[GGA-PBEsol] CoAg in R-3m, neutral Co-site vacancy, calculated in a cell of 32 atoms: average nearest-neighbor outward relaxation at the defect site = 0.039 Å, maximum host-atom displacement = 0.201 Å
[TPSS] Ge2PbC3 in P3m1, neutral O interstitial, calculated in a cell of 24 atoms: DOS within ~0.4 eV of E_F = 0.114 states/eV per atom
[GGA-PBEsol] FeNiB2 in Pmn21, (100) surface, 4.6 Å film (remark: doubtful): mean distance to the closest neighbouring atom = 1.936 Å, height difference between the highest and lowest nuclei in the film = 3.150 Å, smallest interatomic separation = 1.827 Å
[GGA-PBEsol] CoNiSi4 in R-3m, (11-20)-oriented surface, 7.5 Å thick film: mean distance to the closest neighbouring atom = 2.305 Å, height difference between the highest and lowest nuclei in the film = 5.776 Å, smallest interatomic separation = 2.280 Å
[GGA-PBE] SnSi2Ge3 in I-4m2, (100)-oriented surface, d_slab = 6.1 Å, hydrogen termination: ionisation energy = 4.5 eV
[LDA] Sn2CGe in R3m: average volume per atom = 21 Å³ per atom
[r²SCAN] Pb6SeTe5 in P-3m1, (10-10)-oriented surface, 11.7 Å thick film: γ_surf = 0.4 J/m^2
[SevenNet-l3i5 (machine-learned potential)] InGa5As3Sb3 in Cm: average volume per atom = 28 Å³ per atom
[GGA-PBE] w-AlN, neutral Al self-interstitial, Al-rich case, periodic cell with 36 atoms: formation energy E_f = 9.8 eV
[MS2] CaAlSi, (11-20)-cut slab, ca. 10 Å thick, in the ordered crystal's own setting: DOS within ~0.2 eV of E_F = 0.407 states/eV per atom
[GGA-PBEsol] TiNiSi2 in Pmmn, (001) surface, 9.7 Å film: γ_surf = 1.4 J/m^2
[GGA-PBEsol] wurtzite BAs in P63mc, neutral B-on-As antisite, 36-atom cell, As-rich (remark: doubtful: it includes the strain energy of another functional's geometry): formation energy E_f = 2.6 eV
[LDA] alpha-MoSi2 in I4/mmm: formation energy = -0.6 eV per atom [measured: formation enthalpy -132 kJ/mol, or -0.455 eV/atom (298 K, Knudsen effusion)]
[PBE+D3(BJ)] VSnS4 in P2/m: DOS within ~0.2 eV of E_F = 0.456 states/eV per atom, spin polarization P close to the Fermi level = 61.14 %, largest on-site spin moment = 0.804 μ_B
[PET-OMat-S (machine-learned potential)] GaBP2 in R3m, In-on-Ga substitution, substitution level 1/7: substitution energy = 1.3 eV
[MACE-MPA-0 (machine-learned potential)] Na3Li5O4 in P-43m: formation energy = -1.6 eV per atom